DFT results

* ZnPt6Mo [P4/mmm]: MACE-MPA-0 (machine-learned potential) E_form -0.3 eV atom⁻¹
* Hf2RhCu [P4/mmm]: PET-OMAD-S (machine-learned potential) E_form -0.5 eV atom⁻¹
* Al2ZrSi2 [P-3m1]: PET-MAD-S 1.6 (machine-learned potential) E_form -0.2 eV atom⁻¹
* Ga3In3As2Sb4 [P3m1]: r2SCAN+rVV10 (remark: doubtful: it includes the strain energy of another functional's geometry) E_form -0.2 eV atom⁻¹
* AlCu2Ta [P4/mmm]: DFT-r2SCAN E_form -0.1 eV atom⁻¹
* Mg3SrGe2 [Pn-3m]: DFT (LDA) (remark: doubtful: it includes the strain energy of another functional's geometry) E_form -0.2 eV atom⁻¹
* SrNi2Si [R-3m]: PET-OMat-S (machine-learned potential) E_form -0.5 eV atom⁻¹
* Ga2Pd2Lu [I4/mmm]: SevenNet-l3i5 (machine-learned potential) E_form -0.7 eV atom⁻¹
* TiAuAl [P-6m2]: r2SCAN+rVV10 E_form -0.5 eV atom⁻¹
* Ca4TaSbN6 [C2]: DFT-HSE06 E_form -0.9 eV atom⁻¹
* PtLaC2 [Amm2]: DFT-PBEsol E_form -0.3 eV atom⁻¹
* MgAl2Se4 [P-42m]: PET-MAD-S 1.6+D3(BJ) (machine-learned potential) E_form -1.1 eV atom⁻¹
* Ag2K6IBr3 [C2]: DFT-HSE06 E_form -1.2 eV atom⁻¹
* CuPdCa2 [Fm-3m]: revTPSS E_form -0.2 eV atom⁻¹
* VK3O8 [I-42m]: DFT-PBEsol E_form -1.4 eV atom⁻¹
* Zn2Li2RbCsS4 [C2]: PET-OMat-S (machine-learned potential) E_form -1.1 eV atom⁻¹
* PbLi2Te3 [Imm2]: DFT-HSE06 E_form -0.6 eV atom⁻¹
* PbCdSr2Te4 [P2/m]: DFT-PBEsol E_form -1.0 eV atom⁻¹
* LuGeBi [Cmcm]: SevenNet-l3i5 (machine-learned potential) E_form -0.5 eV atom⁻¹
* BaHN [I4mm]: PBEsol+D3(BJ) (remark: doubtful: it includes the strain energy of another functional's geometry) E_form -0.8 eV atom⁻¹ [observed: BaHN (Fm-3m): formation enthalpy = -53.8 kcal/mol (298 K)]
* ZnAg2SiSe4 [I-4]: r2SCAN+rVV10 (remark: doubtful: it includes the strain energy of another functional's geometry) E_form -0.4 eV atom⁻¹
* CdAgPt2In2 [P-4m2]: DFT-PBEsol E_form -0.2 eV atom⁻¹
* SrIrNiZn [R3m]: DFT (LDA) (remark: doubtful: it includes the strain energy of another functional's geometry) E_form -0.2 eV atom⁻¹
* Rh4VTa3 [I4/mmm]: DFT (LDA) E_form -0.4 eV atom⁻¹
* Ge4SSe2Te [C2/m]: DFT-r2SCAN E_form -0.1 eV atom⁻¹
* Al4CuPt [R-3m]: MACE-MPA-0 (machine-learned potential) E_form -0.5 eV atom⁻¹
* Zn2Au2CaSr [P-3m1]: DFT-r2SCAN E_form -0.6 eV atom⁻¹
* PtSb2 [Pnnm]: DFT-PBEsol E_form -0.5 eV atom⁻¹ [observed: PtSb2 (Pa-3): formation enthalpy = -161 kJ/mol, or -0.556 eV per atom (at 298 K, by direct synthesis calorimetry)]
* LuLaCa2 [P4mm]: PET-OMat-S (machine-learned potential) E_form 0.1 eV atom⁻¹
* GaRhSr2 [R3m]: DFT-r2SCAN E_form -0.5 eV atom⁻¹
* ZnSnSe2 [P6_3mc]: DFT (LDA) E_form -0.4 eV atom⁻¹
* Cu3TaTi2 [Pmmm]: DFT-r2SCAN E_form 0.0 eV atom⁻¹